Simulation summary

Task: estimate the DFT code (PBEsol) result for SiO2: α-quartz with 2 F and 2 H added, and 1 O removed, in charge state +2, structure 2bf500.
Answer: relative energy (starting structure = 0) -0.42 eV

Q: What does our DFT code (PBEsol) give for Si: silicon with 1 C, 1 F and 1 H added, and 2 Si removed, structure ed0f1a?
A: The relative energy (starting structure = 0) is -0.84 eV.

Q: What does our DFT code (LDA) give for Pt on Sb on 3-plane AlP on Si(110)?
A: The energy barrier for electrons is 1.20 eV and the common logarithm of the midgap density of states (DOS) is 13.14 per eV and cm².

Q: What does a Pourbaix diagram (r²SCAN, with tabulated energies of ions and oxides) give for rock-salt BaS (space group Fm-3m) (pH: 7)?
A: The Gibbs free energy relative to the stable Pourbaix phases at 0 V and pH 7 is 0.54 eV/atom, the proportion of atoms other than O and H forming aqueous or gaseous species at 0 V and pH 7 is 100 % and the Pilling–Bedworth ratio for the O-containing solids formed at pH 7 and 0 V is 0.0.

Task: estimate the hybrid DFT (HSE06) result for LuBiO₂Cl₂ (space group P2₁/m).
Answer: computed E_gap 5.02 eV

Q: What does r²SCAN+rVV10 give for Ca2RuSi (space group P4/nmm)?
A: The heat of formation is -0.51 eV/atom.

Task: estimate the DFT (PBEsol) result for CaTc3Rh3P4 (space group P-6m2).
Answer: heat of formation -0.86 eV/atom

Task: estimate the the study of doping limits (r²SCAN, against HSE06's band edges) result for NaLiTe (space group Pnma).
Answer: p-type doping limit above the VBM -0.28 eV and upper limit of the Fermi level under n-type doping, measured down from the CBM 0.12 eV

Q: What does r²SCAN+rVV10 give for Cd₂SbCl₇ (space group R3̄m)?
A: The V/N is 35.0 Å³/atom.

Q: What does r²SCAN+rVV10 give for the (100) surface plane of ordered ZnTe₀.₅Se₀.₅ (space group P4̄m2)?
A: The semilocal ionization energy is 5.50 eV and the semi-local DFT electron affinity (EA) is 3.99 eV.

Q: What does PBE-D3(BJ) give for CAN-AlAsO₄ (395 K, 8 bar)?
A: The energy relative to quartz is 12.6 kJ/mol per T.

Task: estimate the r²SCAN+rVV10 result for AgGeI₃ (space group P3m1).
Answer: total magnetic moment per atom 0.00 μB per atom

Q: What does DFT (r2SCAN) give for the (112̄1) surface plane of ThAu₂ (space group P6/mmm)?
A: The specific surface energy is 1.36 J m-2.

Q: What does DFT (r2SCAN) give for the (103) surface of ScPS (space group Pnma)?
A: The work function Φ is 4.49 eV.

Q: What does DD-r²SCANH with spin-orbit coupling give for CaBe₂As₂ (space group P3̄m1)?
A: The smallest vertical gap relative to the band gap Eg, both from DD-r2SCANH is 0.88 eV.

Q: What does r²SCAN+rVV10 give for PbThF₈ (space group P4̄)?
A: The self-trapped hole (STH) binding energy is 1.49 eV and the self-trapped hole level depth is 3.68 eV.

Task: estimate the DFT (r2SCAN) result for Ba₃Pd₄P₄ (space group P1).
Answer: computed E_gap 0.00 eV

Q: What does DFT (r2SCAN) give for TbFe₂Si₂ (space group I4/mmm)?
A: The heat of formation is -0.58 eV/atom.

Q: What does DFT (r2SCAN) give for Pb₂CdI₆ (space group P3̄1m)?
A: The high-frequency dielectric constant ε∞ (r2SCAN) is 5.34.

Task: estimate the DFT (r2SCAN) result for AcPd₂In (space group Pnma).
Answer: heat of formation -0.82 eV/atom

Q: What does DFT (PBEsol) give for C-face 3C-SiC(111) terminated with 2/3 ML CN and 1/3 ML P under +1% strain (remark: counted from the hydrogen-terminated face)?
A: The Δ(surface stress) is -5.21 N/m.

Task: estimate the DFT (r2SCAN) result for DyMgCo3Ni (space group R3m) (remark: 4f moments left out).
Answer: total magnetic moment per atom 0.70 μB per atom

Task: estimate the DFT (r2SCAN) result for the (100) surface of BaNiP (space group Cmce) (no spin).
Answer: work function Φ 1.76 eV

Q: What does a fit to the RPA's screening (on r²SCAN's bands) give for pyrite-type zinc disulfide?
A: The screening wavenumber is 1.34 Å⁻¹.

Measurements on CaAg (Cmcm) find a volume of 27.22 Å³/atom (diffraction).
Task: estimate the DFT (r2SCAN) result for CaAg (space group Cmcm).
Answer: V/N 26.8 Å³/atom

Task: estimate the VASP (PBE) result for a 10 µm thick 3C-BN layer doped at 8 × 10¹⁵ cm⁻³ (remark: an upper limit).
Answer: base-10 logarithm of the tunnel current density at breakdown -20 A/cm²

Task: estimate the DD-r²SCANH with spin-orbit coupling result for SrAlO(BO₃) (space group Pccn).
Answer: computed E_gap 8.23 eV

Q: What does DFT (r2SCAN) give for B1 lutetium nitride?
A: The shear modulus of elasticity is 155 GPa and the Young's modulus is 364 GPa.

Task: estimate the DFT (r2SCAN) result for Sr₄MgRe₂O₁₂ (space group R3̄).
Answer: density 6.25 g/cc and E_hull (compound itself excluded from the hull) 34 meV per atom

Q: What does DFT (r2SCAN) give for Ca₂Pt₃O₈ (space group R3̄m)?
A: The heat of formation is -1.54 eV/atom.

Task: estimate the hybrid DFT (HSE06) result for RbTe2O4Cl (space group P4/mmm).
Answer: computed E_gap 1.32 eV

Q: What does VASP (PBEsol) give for Ga-doped Ge (10^19.92 cm⁻³) grown at 800 °C (remark: an upper limit)?
A: The log10 of the number of compensating elementary charges per cm³ is 12.